According to PET-OMAD-S+D3(BJ) (machine-learned potential), SnBrI3 (P21) (at 2 GPa) has a softest optical mode frequency at q = 0 (negative if unstable) of 15.52 cm-1. According to PBEsol, Mg3Zn2Se5 (I-4m2) (remark: without LO-TO splitting) has a highest optical phonon frequency at Γ of 338 cm-1. According to PBEsol, ordered Mg0.4Cd0.6S (R-3m) (-1% (10-10) biaxial strain) (remark: doubtful) has a low-frequency dielectric constant of 22.1. At the r2SCAN level, CSSc2 (R3m) (-1% (0001) biaxial strain) shows an energy relative to the unstrained structure of 3.218 meV per atom and a half-trace of the in-plane stress tensor (compression negative) of -3.234 GPa. According to r2SCAN+rVV10, CuF6Sn (P-1) (-1.5% strain applied along the [010] axis) has a magnetization M of 0.12 μ_B/atom. According to LDA, Bi2O2Se (I4/mmm) (+3% (100) biaxial strain) has a softest optical mode frequency at q = 0 (negative if unstable) of -36.74 cm-1. According to r2SCAN, GaInN4Sc2 (R3m) has a calculated minimum direct band gap of 1.671 eV. At the PBEsol level, Ta5Zn (P-62m) shows a V/N of 17.4 A^3/atom. According to PBEsol, Ag2CdCl6Ge (R3) has a softest optical mode frequency at q = 0 (negative if unstable) of 36.97 cm-1, an orientationally averaged electronic relative permittivity ε_r,∞ of 4.896 and a mean long-wavelength refractive index of 2.213. According to PET-OMat-S (machine-learned potential), Cr2Pt3 (I4/mmm) (remark: without LO-TO splitting) has a highest optical phonon frequency at Γ of 277 cm-1. At the HSE12s level, Al5As2PSb2 (Imm2) shows a calculated minimum direct band gap of 1.571 eV, a hole effective mass (harmonic mean over directions) of 0.254 m_e, an arithmetic mean of the Voigt and Reuss shear moduli of 41.17 GPa, an E_Hill of 103.4 GPa, a Voigt-Reuss-Hill Poisson ratio ν_VRH of 0.256 and a Vickers hardness predicted by an empirical model of 6.217 GPa. At the LDA level, Cs2Sr2PAs (P4mm) shows a calculated band-gap energy of 1.17 eV. At the r2SCAN level, P2Sb2TaTi3 (P3m1) shows a N(E) within ~0.2 eV of E_F of 0.394 states/eV per atom. At the PBEsol level, Au2BrCs3 (Immm) shows a shear sound speed (polycrystalline) of 0.954 km/s and an elastic Debye temperature θ_D of 88.88 K. According to r2SCAN, AlKTe2 (I-42d) has a calculated minimum direct band gap of 2.744 eV. At the PET-OMAD-S+D3(BJ) (machine-learned potential) level, ClF4NO (I4cm) (remark: without LO-TO splitting) shows a highest optical phonon frequency at Γ of 2219 cm-1. According to PBEsol, Ga5Al2SbAs6 (R3m) (+2% uniaxial strain along [11-20]) (remark: without LO-TO splitting) has a highest optical phonon frequency at Γ of 366 cm-1. At the TPSS level, Al4As4MgSe (R3m) (remark: doubtful: it includes the strain energy of another functional's geometry) shows a formation energy per atom of -0.63 eV per atom. At the MACE-MPA-0 (machine-learned potential) level, La6MnZnN2 (I4/mmm) (+2.4% biaxial strain in the (110) plane) shows a V/N of 25.3 A^3/atom. At the r2SCAN level, BiO6SbSr2 (R-3) (2 GPa) shows a low-frequency dielectric constant of 28.1. Experimentally, GeHfNi (Pnma) has a = 6.5, b = 3.81, c = 7.29 Å (quoted from experiment, on the paper's own axes). According to r2SCAN, GeHfNi (Pnma) has a calculated density of 11.38 g cm⁻³, an average nearest-neighbor distance of 2.502 Å, a cell length a of 6.480 Å, a b-axis length of 3.845 Å, a lattice parameter c of 7.259 Å and a mean bond length between the Hf site and its 11 nearest neighbours of 2.852 Å. According to r2SCAN+D4, CsF6Rb2Sb (R3) has an orientationally averaged electronic relative permittivity ε_r,∞ of 2.288, a mean long-wavelength refractive index of 1.513 and a birefringence Δn (n_e − n_o) of -0.023. At the r2SCAN level, As2BaNbRh (I-4m2) (remark: doubtful) shows a ρ_ph(300 K) in the ab plane of 128.9 μΩ-cm, a 300 K lattice-scattering resistivity along c of 348.1 μΩ-cm, an electron-phonon interaction constant lambda of 0.594 and an electron mean free path at 300 K of 2.345 nm. According to r2SCAN, Na2InScSeS3 (Pm) has a V/N of 21.3 A^3/atom. According to r2SCAN+D3(BJ)-ATM, KO2Sc (P6_3/mmc) has a softest optical mode frequency at q = 0 (negative if unstable) of 78.68 cm-1, an orientationally averaged electronic relative permittivity ε_r,∞ of 3.618, a mean long-wavelength refractive index of 1.902 and a birefringence Δn (n_e − n_o) of -0.162. According to HSE12s+SOC, AuHfInIr (F-43m) (cell parameters taken from HfIrCuIn) has a N(E) within ~0.2 eV of E_F of 0.411 states/eV per atom and a Fermi velocity averaged over the Fermi surface of 6.268 10⁵ m/s. At the PBEsol level, HfRh6Ga (P4/mmm) shows a softest optical mode frequency at q = 0 (negative if unstable) of 106.2 cm-1, a ρ_ph(300 K) in the ab plane of 23.80 μΩ-cm, a 300 K lattice-scattering resistivity along c of 21.98 μΩ-cm, an electron-phonon interaction constant lambda of 0.320 and an electron mean free path at 300 K of 5.095 nm. At the r2SCAN level, CuLa2O6Y (P2/m) (remark: doubtful: two programs disagree under PBEsol) shows an average electron effective mass of 2.00 m_e. According to r2SCAN+rVV10, As2Ga3In2Sb3 (R3m) has a formation energy per atom of -0.23 eV per atom. At the PET-OMat-S (machine-learned potential) level, ordered InAs0.5Sb0.5 (P4/nmm) shows a V/N of 26.9 A^3/atom. According to HSE06, Al3Au2 (P-3m1) has a N(E) within ~0.2 eV of E_F of 0.255 states/eV per atom. At the SevenNet-0 (machine-learned potential) level, Hf2Si6Ta (C222) shows a formation energy per atom of -0.51 eV per atom.